Simulation summary

lutetium niobate (P21) was studied in PBE0@PBE, where its theoretical smallest valence-to-conduction band gap at the same k-point equals 5.779 eV.
MnFe2Ni3 (P2/m) (+3% biaxial strain in the (001) plane) was studied in MACE-MPA-0 (machine-learned potential), where its strain energy Es equals 20.52 meV/atom and its mean in-plane stress σ∥ (positive = tensile) equals 8.778 GPa.
cubic BaSnO3 (Pm-3m) (-1% uniaxial strain along [001]) was studied in DFT (PBEsol), where its cell volume per atom equals 14 Å^3/atom. When unstrained BaSnO3 (Pm-3m) is measured, the volume is 13.87 Å³/atom (diffraction).
wurtzite indium antimonide (P63mc) was studied in DFT-LDA, where its heat of formation equals -0.1 eV/atom. When InSb (cubic, F-43m) is measured, the formation enthalpy is -30.5 kJ/mol (298 K).
Pt3Sc (Pm-3m) (lattice fixed to that of ScGa3) was studied in MACE-MPA-0 (machine-learned potential), where its bulk modulus K equals 138 GPa.
Cu3Ni (R-3m) was studied in PW91, where its density of states N(E) averaged over approximately EF ± 0.2 eV equals 0.525 states/eV per atom and its mean magnitude of the group velocity on the Fermi surface equals 5.387 10⁵ m/s.
Within DFT (PBEsol), Ge5Si7 (Cm) is found to have a heat of formation of 0.0 eV/atom.
PtSnS4 (P2/m) (biaxially strained by +2% in the (100) plane, cell otherwise fixed) was studied in PBE+D3(BJ), where its theoretical smallest valence-to-conduction band gap at the same k-point equals 1.081 eV.
AlGaInN3 (P3m1) was studied in PBE0, where its theoretical Eg equals 2.6 eV.
Within DFT-LDA, ordered Sc0.5Ga0.5N (P4/mmm) is found to have a heat of formation of -1.5 eV/atom.
IrWO6 (P4/mmm) ((100) biaxial strain, ε = +1%) was studied in DFT (PBE), where its cell length c equals 3.828 Å, its ρ equals 7.097 g/cm^3, its mean nearest-neighbor separation equals 1.903 Å, its minimum first-shell coordination distance d_min of Ir equals 1.899 Å, its maximum distance from Ir to its first-shell neighbors equals 1.914 Å and its perpendicular strain ε⊥ along the (100) normal equals -0.779 %.
Within AM05+SOC, MnP-type IrSi (Pnma) (+6.75% shear strain between [100] and [010]) is found to have a density of states N(E) averaged over approximately EF ± 0.2 eV of 0.394 states/eV per atom.
Within DFT (PBE), a two-dimensional (2D) nanosheet of zirconium molybdate is found to have an electron affinity χ of 5.6 eV.
K2Se (Fm-3m) (on the lattice of K2Te) was studied in DFT (PBE), where its theoretical smallest valence-to-conduction band gap at the same k-point equals 1.729 eV.
Within PBE+D3(BJ), tetragonal bismuth oxychloride (+1% strain applied along the [001] axis) (remark: without LO-TO splitting) is found to have a highest phonon wavenumber at q = 0 (without LO–TO splitting) of 467 cm⁻¹.
ordered Ge0.5Si2.5N4 (R-3m) (pressurized to 3 GPa) was studied in GFN1-xTB (tight binding), where its theoretical smallest valence-to-conduction band gap at the same k-point equals 2.316 eV.
CdMg2Ge3O6 (Cm) (pressurized to 6 GPa) was studied in DFT (PBEsol), where its maximum distance from Ge to its first-shell neighbors equals 2.102 Å and its volume strain εV equals -12.04 %.
Within PET-OMAD-S (machine-learned potential), ordered Cd0.5Zn0.5O (Pmc21) is found to have a cell volume per atom of 14 Å^3/atom.
A sheet of NiO2 was studied in HSE06 hybrid DFT, where its electron affinity χ equals 6.7 eV.
1T-TaSe2 (P-3m1) (-1.5% biaxial strain in the (0001) plane) was studied in DFT-LDA, where its cell volume per atom equals 20 Å^3/atom. As measured, unstrained TaSe2 (P63/mmc) has a volume of 21.75 Å³/atom (diffraction).
niobium arsenide (I41md) ((110) biaxial strain, ε = +2%) was studied in SCAN, where its cell volume per atom equals 18 Å^3/atom. In the lab, unstrained NbAs (I41md) shows a volume of 17.39 Å³/atom (diffraction).
ordered Ge1.5Si1.5N4 (Pm) (-0.5% strain applied along the [100] axis) was studied in HSE06@PBE, where its theoretical smallest valence-to-conduction band gap at the same k-point equals 4.701 eV.
hexagonal Na3Sb (P63/mmc) was studied in GW (G0W0 from PBE), where its theoretical smallest valence-to-conduction band gap at the same k-point equals 1.019 eV. Experimentally, it has a band gap of 1.1 eV (hexagonal, Na3As type, n-type).
Within DFT (PBE), ordered AlAs0.5Sb0.5 (R3m) is found to have a me* of 0.08 m₀.
Within EAM (force field), Pt4CoFe3 (C2/m) (remark: without LO-TO splitting) is found to have a highest phonon wavenumber at q = 0 (without LO–TO splitting) of 237 cm⁻¹.
ordered Cd0.5Zn0.5S (P3m1) (+2% strain applied along the [0001] axis) was studied in DFT (PBEsol), where its strain energy Es equals 2.528 meV/atom and its uniaxial stress (tension positive) equals 1.991 GPa.
In3P2Sb (P3m1) was studied in PET-OMAD-S (machine-learned potential) (remark: without LO-TO splitting), where its highest phonon wavenumber at q = 0 (without LO–TO splitting) equals 310 cm⁻¹. As measured, In3P2Sb (alloy, F-43m) has a highest zone-centre phonon of 295 cm⁻¹ (film, room-temperature Raman scattering).
ZrGeSi2O8 (P2/m) was studied in PBE0@PBE, where its theoretical smallest valence-to-conduction band gap at the same k-point equals 4.174 eV.
Within DFT (PBEsol), silver bifluoride (R-3m) (lattice fixed to that of NaHF2) (remark: without LO-TO splitting) is found to have a highest phonon wavenumber at q = 0 (without LO–TO splitting) of 1941 cm⁻¹.
ordered AlP0.4As0.6 (R3m) ((0001) biaxial strain, ε = -0.5%) was studied in PBE+D3(BJ), where its cell volume per atom equals 22 Å^3/atom.
Sb4Ga2PNAs4 (C222) was studied in DFT (PBE), where its heat of formation equals 0.3 eV/atom.
Within DFT (PBEsol), CoRuSi2 (P21) ((001) biaxial strain, ε = -1%) is found to have a maximum site-projected spin moment of 0.423 μ_B, a strain energy Es of 2.928 meV/atom and a mean in-plane stress σ∥ (positive = tensile) of -3.506 GPa.